Simulation summary

Ga3Al2InN3P3 (space group P31m), +3% biaxial strain in the (11-20) plane, other dimensions held
functional: PBE
energy relative to the unstrained structure: 19.33 meV atom⁻¹
mean in-plane stress σ∥ (positive = tensile): 6.357 GPa

SnKS2 (space group R-3m), +2% uniaxial strain along [0001]
functional: PET-OMat-S (machine-learned potential)
average volume per atom: 26.3 Å^3/atom
observed: unstrained SnKS2 (R-3m): volume = 24.89 Å³/atom (diffraction)

AlW3 (space group Immm), +2.4% uniaxial strain along [001]
functional: EAM (force field)
average volume per atom: 16.7 Å^3/atom

GaInS2 (space group Pmn21)
functional: PBEsol
calculated density: 4.850 g/cc
mean nearest-neighbour distance: 2.382 Å
length of lattice vector a: 3.772 Å
length of lattice vector b: 4.442 Å
c-axis lattice parameter: 10.16 Å
mean bond length between the S site and its 3 nearest neighbours: 2.451 Å

Ni2CaB2O6 (space group I-42m)
functional: PBE+U
average volume per atom: 12.1 Å^3/atom

Zr3STe5 (space group P3m1)
functional: LDA
remark: doubtful: it includes the strain energy of another functional's geometry
formation enthalpy: -1.07 eV per atom

HfSeTe (space group P3m1)
functional: PBE+D3(BJ)
formation enthalpy: -1.07 eV per atom

Ni3PSn2Cl (space group R3m), +1% uniaxial strain along [11-20]
functional: vdW-DF-C09
calculated energy band gap: 0.00 eV